First-principles data

PBEsol run on CsScCdI6 (P312) finished: softest optical mode frequency at q = 0 (negative if unstable) = 25.55 cm^-1, relative permittivity ε_r (electronic contribution, averaged over directions) = 3.981, mean long-wavelength refractive index = 1.995, n_e − n_o = -0.300
optPBE-vdW run on AlGeSb (P-3m1), in the GaGeSb lattice finished: calculated band gap = 0.00 eV
HSE06 run on O5Ta2 (Pmmn), under biaxial strain of -2% in the (001) plane finished: calculated minimum direct band gap = 4.838 eV [experiment: unstrained O5Ta2 (Amm2): band gap = 4.0 eV (powder, diffuse reflectance)]
HSE06 run on AlZr2 (P6_3/mmc), in the Ti2Al lattice finished: density of states N(E) averaged over approximately E_F ± 0.2 eV = 0.628 states/eV per atom
HSE06 run on hcp Ag (P63/mmc) finished: cell volume per atom = 17.8 Å³ per atom [experiment: volume = 17.81 Å³/atom (diffraction)]
PBEsol run on LaMn2AlGaC (P4mm) finished: unit-cell parameter a = 3.917 Å, c = 5.697 Å, ρ = 6.793 g/cm^3, ⟨d_NN⟩ = 2.271 Å
r2SCAN+D4 run on O2Sb2Se (P2_1/m) finished: cell volume per atom = 23.0 Å³ per atom
PBEsol run on Ca4GaInIr2N2 (I4/mmm) finished: calculated band gap = 0.00 eV